PBEsol run on zinc-blende SiGe (F-43m) finished: formation energy = 0.0 eV per atom
PBEsol run on β-cobalt metal finished: magnetic moment = 1.6 μB per atom; vs measured: saturation moment per atom 1.7 μB (fcc, approximate value)
PBE+D3(BJ) run on NbMo3S8 (P-6m2) finished: lattice constant a = 3.186 Å, lattice constant c = 23.98 Å, density = 5.022 g/cm³, mean distance to the nearest neighbour = 2.415 Å, shortest distance from Nb to its first shell of neighbours = 2.441 Å, longest distance from Nb to its first shell of neighbours = 2.441 Å
PBE run on NbAl5 (R-3c) finished: volume = 16 Å³ per atom
PBEsol run on barium dichloride (Pnma), (100)-plane biaxial strain: -1.5% finished: volume = 28 Å³ per atom; vs measured: unstrained BaCl2 (Pnma): volume 29.24 Å³/atom (diffraction)
MACE-MPA-0+D3(BJ) (machine-learned potential) run on Mg5Zn2O7 (C2/m), under biaxial strain of +3% in the (100) plane, other dimensions fixed finished: energy relative to the unstrained cell = 19.93 meV/atom, mean in-plane stress, positive in tension = 10.46 GPa
PBE run on RuNiAl2 (P4/mmm) (remark: without LO-TO splitting) finished: highest zone-center phonon = 373 cm⁻¹
rev-vdW-DF2 run on WMo3S8 (Pmm2), (010)-plane biaxial strain: +2% finished: electron effective mass = 0.63 electron masses
SevenNet-l3i5+D3(BJ) (machine-learned potential) run on AlB3As4 (P-6m2) finished: volume = 19 Å³ per atom
r2SCAN run on LaScAl2O6 (Imm2) finished: volume = 10 Å³ per atom
PBEsol run on InGa4AlN6 (P3m1) finished: lattice constant a = 3.223 Å, lattice constant c = 15.82 Å, density = 5.887 g/cm³, mean distance to the nearest neighbour = 1.948 Å
PBE run on Mn2V2CP2 (P-62m) finished: magnetic moment = 0.5 μB per atom
rev-vdW-DF2 run on ZrWO5 (Pm), under biaxial strain of +2% in the (001) plane, other dimensions fixed finished: electron effective mass = 0.70 electron masses
vdW-DF-cx run on gamma-Si3N4 (Fd-3m) finished: calculated smallest direct gap = 3.326 eV; vs measured: band gap 5.05 eV
PBEsol run on Cr4Sn2CN (P-3m1) finished: volume = 12 Å³ per atom
PBE run on Sc2Ta2Al3GaSi4 (C2), under biaxial strain of -3% in the (001) plane, other dimensions fixed finished: density of states within about 0.4 eV of the Fermi level = 0.638 states/eV per atom, energy relative to the unstrained cell = 30.50 meV/atom, mean in-plane stress, positive in tension = -10.47 GPa